[r2SCAN meta-GGA] tetragonal STO [#140]: mean electron mass = 0.65 electron masses [experiment: electron mass 1.5 m_e (single crystal, quantum oscillations)]
[DFT (PBE)] rhombohedral In₃AlO₆ [#146], +1.2% (0001) biaxial strain: mean electron mass = 0.18 electron masses
[DFT (PBEsol)] ScInAlGaN4 [Imma], -1.6% biaxial strain in the (010) plane: mean electron mass = 0.27 electron masses
[r2SCAN meta-GGA] tetragonal BaPbSn₂O₆ [#123]: mean electron mass = 0.25 electron masses
[mBJ] wurtzite-derived zinc silicon nitride: mean electron mass = 0.36 electron masses
[DFT (PBEsol)] tetragonal BaSrZr₂O₆ [#123]: mean electron mass = 0.48 electron masses
[DFT (PBEsol)] cubic K₃PCl₆ [#225]: mean electron mass = 0.60 electron masses
[r2SCAN meta-GGA] Cs2NaAlF6 [Fm-3m]: mean electron mass = 0.47 electron masses
[DFT-LDA] CdZnW2O8 [P2]: mean electron mass = 1.79 electron masses
[DFT (PBEsol)] InPO4 [I41/amd]: mean electron mass = 0.34 electron masses
[DFT (PBEsol)] trigonal GaAl₂N₃ [#156], +0.5% (0001) biaxial strain: mean electron mass = 0.28 electron masses
[DFT (PBE)] trigonal HfTiSn₂O₈ [#156] (remark: doubtful): mean electron mass = 2.70 electron masses
[DFT (PBE)] cubic BaSrFeH₆ [#216]: mean electron mass = 1.42 electron masses
[DFT (PBE)] In4GaAl3N8 [Cm], +0.5% biaxial strain in the (001) plane: mean electron mass = 0.12 electron masses
[DFT (PBEsol)] orthorhombic LiBiPCl [#31]: mean electron mass = 0.14 electron masses
[DFT (PBE)] tetragonal manganese dioxide (MnO₂) [#102], (001)-plane biaxial strain: +2%, cell clamped out of plane: mean electron mass = 1.37 electron masses
[DFT (PBEsol)] Li2Co3TaO8 [R-3m]: mean electron mass = 1.87 electron masses
[mBJ] Li8ZrO6 [R-3] (remark: doubtful): mean electron mass = 3.44 electron masses
[PBEsol+D3(BJ)] BaPbO2 [P4/mmm]: mean electron mass = 0.14 electron masses
[optB88-vdW] trigonal LiCuHBr [#156]: mean electron mass = 0.34 electron masses
[DFT-LDA] baddeleyite (zirconium dioxide), (001)-plane biaxial strain: +3%, cell clamped out of plane (remark: doubtful): mean electron mass = 1.57 electron masses
[DFT (PBE)] cubic In₃BP₄ [#215]: mean electron mass = 0.28 electron masses
[PBE+U] hexagonal HgZnS₂ [#186]: mean electron mass = 0.08 electron masses
[DFT (PBE)] monoclinic NaLi₇O₄ [#8], (010)-plane biaxial strain: +1%, cell clamped out of plane: mean electron mass = 0.65 electron masses
[r2SCAN+D3(BJ)] WZ indium(III) phosphide: mean electron mass = 0.07 electron masses [experiment: InP (P63mc): electron mass 0.078 m_e (nanostructure, along c, magneto-photoluminescence up to 29 T)]
[DFT (PBE)] Mg3Zn2O5 [C2/m], +3% uniaxial strain along [001]: mean electron mass = 0.28 electron masses
[AM05] W3MoO12 [P4], -2.4% biaxial strain in the (100) plane: mean electron mass = 0.22 electron masses
[DFT (PBE)] orthorhombic Hf₃TiO₈ [#71], (001)-plane biaxial strain: +2.25%, cell clamped out of plane (remark: doubtful): mean electron mass = 1.55 electron masses
[DFT-LDA] SiO2 [P1], +2% biaxial strain in the (001) plane: mean electron mass = 1.85 electron masses [experiment: SiO2 (amorphous): electron mass 0.5 m_e (film, tunnelling effective mass, thermally grown thin oxide, Fowler-Nordheim tunnelling)]
[PBE+D3(BJ)] orthorhombic LiS₂O₂Cl [#44]: mean electron mass = 2.12 electron masses
[DFT (PBE)] rhombohedral Pb₄SSe₂Te [#160], -1% (0001) biaxial strain: mean electron mass = 0.14 electron masses
[SCAN] anatase HfO2 [I41/amd]: mean electron mass = 0.60 electron masses